r2SCAN+rVV10 gives CaCl2·6H2O [P321] a cell volume per atom of 9.6 Å3/atom. In experiments on it, the volume is 10.11 Å³/atom (diffraction).